| Compound | Space group | Method | Average volume per atom [A^3/atom] | experimental value |
|---|---|---|---|---|
| MoO3 | P21/c | DFT-HSE06 | 12.8 | MoO3 (Pnma): volume 12.69 Å³/atom (diffraction) |
| Rb2HgZn2GeTe6 | C2/c | r2SCAN+rVV10 | 34.9 | - |
| CsTl3Sn4S6 | P-1 | r2SCAN+rVV10 | 29.1 | - |
| Li3Be3As2P | Cmcm | DFT-r2SCAN | 15.1 | - |
| Ta3NbN6 | P63/mcm | r2SCAN+rVV10 | 12.0 | - |
| MoCoGa | F-43m | DFT-r2SCAN | 14.5 | - |
| Cd4Mn8Se3S9 | P-4m2 | DFT-r2SCAN | 23.4 | - |
| MnZnP7 | P1 | DFT-r2SCAN | 15.7 | - |
| Ta3NbMo2C2N4 | Pm | DFT-r2SCAN | 10.7 | - |
| NF3 | P63mc | HSE06+D3 | 16.8 | - |
| AlSbO4 | P21/c | DFT-r2SCAN | 10.3 | - |
| MgNi3O7 | R-3c | DFT-r2SCAN | 10.3 | - |
| SnMoO2F6 | Amm2 | r2SCAN+U+rVV10 | 12.5 | - |
| BaCu2 | P6/mmm | r2SCAN+rVV10 | 24.0 | - |
| CaYHf2N4 | Imma | DFT-r2SCAN | 12.8 | - |
| InNbI3 | P-1 | r2SCAN+rVV10 | 33.0 | - |
| LiAuIn2 | Fm-3m | r2SCAN+rVV10 | 19.1 | - |
| MgPt3O6 | R3 | DFT-HSE06 | 11.4 | - |
| KAlTe2 | I4/mcm | r2SCAN+rVV10 | 31.7 | - |
| Sc2SeS | R3m | DFT-r2SCAN | 19.0 | - |
| Sr2LaGe3O9 | P-3m1 | r2SCAN+rVV10 | 11.5 | - |
| Y2Hf2N3 | C2/m | DFT-r2SCAN | 15.1 | - |
| Cs4Mg3Br2Cl8 | Cmce | DFT-r2SCAN | 31.2 | - |
| Sn3Ge | P-4m2 | DFT-r2SCAN | 32.0 | - |